Simulation summary

crystal  space group  case  measured  theory  remark  result
orthorhombic AgRe  #65  -  -  r²SCAN  -  softest optical mode frequency at q = 0 (negative if unstable) -39.33 1/cm
rocksalt tin selenide  #225  -1.5% [001] uniaxial strain  unstrained SnSe (Fm-3m): volume = 27.27 Å³/atom (diffraction)  PET-OMat-S (machine-learned potential)  -  cell volume per atom 27.4 Å^3/atom
tetragonal CuMgO2  #99  under 4 GPa pressure  -  rev-vdW-DF2  doubtful  electronic DOS in a window of about ±0.4 eV centered on the Fermi energy 0.223 states/eV per atom
orthorhombic NbTaN2  #25  +3% [100]/[001] shear strain  -  PBEsol  -  electronic DOS in a window of about ±0.2 eV centered on the Fermi energy 0.070 states/eV per atom; E_strain 7.376 meV atom⁻¹; shear stress 7.391 GPa
orthorhombic ReHf3S8  #25  -  -  PBE+D3(BJ)  -  ρ_calc 6.732 g/cm³; average nearest-neighbor distance 2.482 Å; length of lattice vector a 3.386 Å; b 12.03 Å; cell parameter along the c axis 5.924 Å; mean distance d_avg of the 6 nearest atoms from the Hf site 2.537 Å
tetragonal NbOF2  #123  -  -  SevenNet-l3i5 (machine-learned potential)  -  cell volume per atom 17.0 Å^3/atom
rhombohedral AlIn5N6  #146  -1.2% isotropic strain within the (0001) plane  -  GFN1-xTB (tight binding)  -  cell volume per atom 16.3 Å^3/atom
Cu3Ag3Sn2  P4mm  at 5 GPa  -  RPBE  -  calculated band gap 0.00 eV